Formula  Symmetry  System  lab value  Method  Remark  Result
Ga$_{2}$Ir$_{2}$Ac  P4/nmm  -  -  r2SCAN  -  ρ 12.67 g/cm³; signed distance to the hull of all other phases (positive above) 14 meV atom⁻¹; cohesive energy per atom 5.48 eV per atom; electronic density of states at the Fermi level N(E$_{F}$) 0.38 per eV per atom
Sr$_{2}$CN$_{2}$Cl$_{2}$  C2/m  -  -  r²SCAN+rVV10  -  rigidity modulus 19 GPa; tensile modulus 51 GPa
Cu2PSe4  I-42m  -  -  r2SCAN  -  net magnetic moment μ 0.00 Bohr magnetons per atom
InY$_{7}$O$_{12}$  P1  nonmagnetic calculation  -  r2SCAN  -  ΔH$_{f}$ -3.57 eV per atom
alpha-AlLiO$_{2}$  -  -  density = 3.41 g/cm³ (α)  r2SCAN  -  ρ 3.43 g/cm³; signed distance to the hull of all other phases (positive above) -86 meV atom⁻¹; cohesive energy per atom 5.68 eV per atom
ordered Mg$_{0.25}$Cd$_{0.75}$O  Pm$\bar{3}$m  -  -  HSE06  -  calculated energy gap 1.32 eV
Cs$_{4}$Sb$_{2}$O$_{5}$  Cm  -  -  HSE06+D3  -  calculated lowest direct bandgap 3.80 eV; bandgap calculated with spin–orbit coupling (SOC) 3.79 eV; ρ 5.00 g/cm³; signed distance to the hull of all other phases (positive above) 12 meV atom⁻¹
SrO$_{2}$  I4/mmm  -  -  r2SCAN  -  degree of elongation of the equilibrium particle shape 1; flatness of the minimum-surface-energy crystal shape 1.96; area fraction of the dominant facet family in the Wulff shape 51 %; average surface energy of the equilibrium crystal shape 0.47 J/m²; formation energy at a particle size of 5 nm -2.023 eV per atom; equilibrium morphology sphericity 0.76
GaZnAgSe$_{3}$  I$\bar{4}$2d  elements: metals  -  HSE06  -  lowest antisite pair formation energy 0.12 eV
LiCaSb  Pnma  -  -  HSE06  -  calculated lowest direct bandgap 1.17 eV
ZrHf$_{7}$Ba$_{16}$O$_{32}$  P4/mmm  -  -  PBE0  -  ΔH$_{f}$ -3.25 eV per atom
Cu$_{4}$LaAsP$_{2}$  P4/nmm  -  -  r2SCAN  -  bulk elastic modulus 111 GPa
AlAg$_{2}$Li  Fm$\bar{3}$m  -  -  r²SCAN+rVV10  -  ΔH$_{f}$ -0.20 eV per atom
CdMgSi$_{2}$Sb$_{4}$  I$\bar{4}$  -  -  r2SCAN  -  bulk elastic modulus 50 GPa
FeSi-type RuSi  P213  (211) surface  -  r2SCAN  may be polar  surface energy γ 2.51 J/m²
Y7Cu16CoO32  P1  -  -  r²SCAN+U  -  bulk elastic modulus 163 GPa
Sc$_{3}$SbTe$_{2}$(01$\bar{1}$2)  R$\bar{3}$m  -  -  r²SCAN+rVV10  -  surface energy γ 0.83 J/m²
VO$_{2}$(M1)  P2$_{1}$/c  -  volume = 9.84 Å³/atom (diffraction)  r²SCAN+U  -  volume per atom 9.8 Å3/atom
Ru$_{2}$Si$_{3}$  Pbcn  -  band gap = 0.7 eV (orthorhombic, bulk sample, from intrinsic conduction, high-temperature resistivity), band gap = 1.04 eV (orthorhombic, single crystal)  HSE06  -  calculated lowest direct bandgap 1.09 eV; bandgap calculated with spin–orbit coupling (SOC) 1.08 eV
La6PtAg5  Cmmm  (010) surface  -  r2SCAN  -  E$_{ads}$ of H$_{2}$O (r2SCAN) -0.77 eV; E$_{ads}$ of NH$_{3}$ (r2SCAN) -0.77 eV; ΔE$_{ad}$(H$_{2}$O) − ΔE$_{ad}$(NH$_{3}$) from DFT with r²SCAN -0.008 eV
V$_{2}$PdO$_{6}$  C2/c  neutral vacant O site, O-rich growth conditions  -  r2SCAN  -  E$_{f}$ 3.46 eV
In$_{32}$As$_{32}$F  R3m  nonmagnetic calculation  -  r2SCAN  -  ρ 6.69 g/cm³; cohesive energy per atom 2.80 eV per atom; electronic density of states at the Fermi level N(E$_{F}$) 0.403 per eV per atom
Mo$_{3}$Cs$_{2}$O$_{10}$  C2/c  -  -  G0W0@r²SCAN, before the exciton  -  one-shot GW bandgap before subtracting the exciton binding energy 5.94 eV
AlFe$_{3}$Si$_{2}$  P4/mmm  He in an interstitial position  -  r2SCAN  -  single-atom helium binding energy in the host -4.94 eV; volume change on inserting one He atom 6.6 Å³; Δμ$_{tot}$ of the cell upon incorporation of a single He atom 0.00 μ_B